Crystal & Symmetry & System & Functional & Remark & Result & experiment \\
\hline
Na$_4$O$_9$P$_2$Ti & Cmme & - & PBEsol & - & mean atomic volume 13.0 A^3/atom & - \\
Ge$_2$NiPt$_3$Si$_2$ & Pm & +1.2% strain applied along the [010] axis & PBE & - & DOS within ~0.2 eV of E$_F$ 0.293 states/eV per atom; tension-positive uniaxial stress 1.554 GPa & - \\
Al$_4$As$_5$Ga & R3m & +3.6% (0001) biaxial strain & PBE & - & mean atomic volume 24.9 A^3/atom & - \\
Ba4MgZnAs4 & I222 & - & HSE06@PBE & doubtful: the step to a band edge, which was taken from another method's bands, may not hold here & computed band gap 1.37 eV & - \\
Mo2S3Se & Pmn21 & - & PBE+D3(BJ) & - & mean atomic volume 17.9 A^3/atom & - \\
InNiPd & P4/nmm & - & SevenNet-0 (machine-learned potential) & without LO-TO splitting & highest phonon wavenumber at q = 0 (without LO–TO splitting) 221 cm-1 & - \\
B$_2$MnNb$_2$ & P4/mbm & spin-paired calculation & PBE & doubtful: it includes the strain energy of another functional's geometry & total energy relative to the ferromagnetically initialized calculation 13.29 meV per Mn atom & - \\
RbSn2P3O12 & R-3 & - & PBEsol+D3 & - & electron band mass 0.54 m₀ & - \\
YbBa$_{2}$SbO$_{6}$ & Fm$\bar{3}$m, #225 & - & PBE & - & bulk modulus B$_0$ 135 GPa & - \\
tetragonal lead(II) titanate & - & - & PBEsol & - & density 8.011 g/cm^3; mean NN distance 1.997 Å; lattice parameter a 3.870 Å; c 4.194 Å; smallest separation between any lead atom and another atom 2.514 Å & density = 7.82 g/cm³ (macedonite, tetragonal perovskite), a = 3.903, c = 4.144 Å (tetragonal perovskite, 298 K) \\
BrCl$_2$K$_3$ & P-3m1 & +2% (0001) biaxial strain & PBE+D3(BJ) & without LO-TO splitting & highest phonon wavenumber at q = 0 (without LO–TO splitting) 138 cm-1 & - \\
PbCdSe2 & R-3m & +3% biaxial strain in the (0001) plane & TPSS & - & computed band gap 0.48 eV & - \\
indium(II) sulfide (InS) & - & 2D sheet, uniaxial strain of +1.6% in the sheet plane, transverse to the shortest primitive vector & HSE06 & - & computed band gap 2.47 eV & - \\
C$_2$GeSi$_2$Sn & P3m1 & +0.75% (0001) biaxial strain & PBEsol & - & DOS within ~0.4 eV of E$_F$ 0.109 states/eV per atom; strain-induced change in total energy 1.417 meV per atom; ⟨σ$_∥$⟩ (tension positive) 2.001 GPa & - \\
AlGeY & I4$_1$md & - & PBE & - & enthalpy of formation -0.61 eV/atom & - \\
In$_2$N$_3$Y & Immm & +1.6% (001) biaxial strain & PET-OMat-S (machine-learned potential) & - & strain-induced change in total energy 7.160 meV per atom; ⟨σ$_∥$⟩ (tension positive) 5.018 GPa & - \\
zinc-blende BP & F-43m & - & rev-vdW-DF2 & - & Poisson's ratio ν$_H$ in the Hill approximation 0.125; estimated Vickers hardness (empirical correlation) 24.58 GPa; longitudinal acoustic velocity (polycrystalline average) 11.29 km s⁻¹; S-wave velocity of the polycrystalline material 7.394 km s⁻¹; Θ$_D$ (elastic) 1064 K & Poisson's ratio = 0.19, Knoop hardness = 3600 kgf/mm², Debye temperature = 985 K \\
BiLiO$_2$ & P-6m2 & - & PBE+D3(BJ) & doubtful & mean atomic volume 15.5 A^3/atom & BiLiO2 (Ibam): volume = 14.51 Å³/atom (diffraction) \\
InN$_2$Sc & P3m1 & -1% (0001) biaxial strain & PBEsol & doubtful & harmonic mean of the directional hole effective masses 1.076 m₀ & - \\
tetragonal tungsten silicide & - & -0.8% (001) biaxial strain & r2SCAN & - & DOS within ~0.2 eV of E$_F$ 0.072 states/eV per atom & - \\
Cu$_5$La$_2$Ni$_5$ & Pmmm & - & PBE & - & magnetic moment 0.00 Bohr magnetons per atom & - \\
C$_2$HfSi & P3m1 & - & AM05 & - & harmonic mean of the directional hole effective masses 1.069 m₀ & - \\
AlGa$_3$N$_4$ & P3m1 & - & PBE & - & elastic stiffness coefficient c$_{33}$ 361.6 GPa; elastic stiffness coefficient c$_{44}$ 93.06 GPa; Poisson's ratio ν$_H$ in the Hill approximation 0.246; estimated Vickers hardness (empirical correlation) 16.34 GPa; longitudinal acoustic velocity (polycrystalline average) 7.799 km s⁻¹; S-wave velocity of the polycrystalline material 4.526 km s⁻¹ & - \\
O$_8$Si$_3$Sn & Cmmm & - & r2SCAN & doubtful: it includes the strain energy of another functional's geometry & enthalpy of formation -2.56 eV/atom & - \\